{"formula": "trigonal SnNa₂As₂", "sg": "P-3m1", "xc": "TPSS", "cell volume per atom [Å^3/atom]": 25}
{"formula": "tetragonal ZnAuTi", "sg": "P4mm", "xc": "PBEsol+SOC", "calculated VBM–CBM gap [eV]": 0.0}
{"formula": "monoclinic SnZnPbMgTe₄", "sg": "P2/m", "xc": "PET-MAD-S 1.6 (machine-learned potential)", "bulk modulus B [GPa]": 44}
{"formula": "monoclinic Cu₆Tl₂Se₃S", "sg": "Cm", "xc": "DFT-LDA", "heat of formation [eV atom⁻¹]": -0.2}
{"formula": "tetragonal CdCaSrBa₂", "sg": "P4/mmm", "xc": "PET-OMat-S (machine-learned potential)", "arithmetic mean of the Voigt and Reuss shear moduli [GPa]": 5.06, "aggregate Young's modulus Y (VRH) [GPa]": 13.33, "elastic constant C11 [GPa]": 24.15, "elastic constant C12 [GPa]": 6.45, "elastic constant C13 [GPa]": 6.34, "elastic constant C33 [GPa]": 23.17}
{"formula": "Ac3O4Br", "sg": "P4/mmm", "xc": "DFT (r2SCAN)", "remark": "without LO-TO splitting", "ω_max(Γ) [cm^-1]": 499}
{"formula": "L12 GaPt₃", "sg": "Pm-3m", "xc": "PET-MAD-S 1.6 (machine-learned potential)", "heat of formation [eV atom⁻¹]": -0.5, "experimental value": "formation enthalpy = -165 kJ/mol (powder, direct synthesis calorimetry at 1373 K)"}
{"formula": "tetragonal CuAcOTe", "sg": "P4/nmm", "xc": "HISS", "cell volume per atom [Å^3/atom]": 22}